Experimentally, BeSe (F-43m) has a band gap of 4.2 eV. We ran GW (G0W0 from PBE) on wurtzite beryllium selenide and found that its theoretical band-gap energy is 4.4 eV.
We ran r²SCAN on TlInV4O9 (C2/m, no. 12) and found that its magnetic moment is 0.3 μ_B/atom.
We ran MACE-MPA-0 (machine-learned potential) on Be3CdO4 (I-42m, no. 121) and found that its B0 is 164 GPa.
When FeCoB2 (Pmn21, no. 31) (-0.75% biaxial strain in the (010) plane) is calculated with PBEsol, the average volume per atom is 8 A^3/atom.
We ran GFN1-xTB (tight binding) on Sn2Ge5C (P3m1, no. 156) (remark: without LO-TO splitting) and found that its top zone-centre optical mode is 484 cm⁻¹.
When BaZnVO4 (I4mm, no. 107) (at 2.5 GPa) is calculated with LDA, the mean density of states in a window of roughly ±0.2 eV centred on EF is 0.392 states/eV per atom.
When Ba2SrTi3O9 (Cmmm) (at 4 GPa) is calculated with PBE, the CBM effective mass is 0.59 m0.
When lithium chromium titanate (Imma, no. 74) (+2.4% biaxial strain in the (010) plane) is calculated with rigid-ion Morse (force field), the average volume per atom is 11 A^3/atom.
When titanium monosilicide (Cmmm, no. 65) is calculated with PBEsol (remark: without LO-TO splitting), the top zone-centre optical mode is 364 cm⁻¹.
We ran PET-OMAD-S (machine-learned potential) on cubic perovskite STO (-1.6% uniaxial strain along [111]) and found that its lowest zone-centre optic mode frequency (negative when imaginary) is -50.14 cm⁻¹.
We ran HSE06 on a sheet of WTe2 and found that its theoretical band-gap energy is 1.7 eV.
As measured, Ba3In2O6 (I4/mmm) has a band gap of 2.8 eV (tetragonal, powder). We ran PBEsol on Ba3In2O6 (I4/mmm, no. 139) and found that its theoretical band-gap energy is 1.0 eV.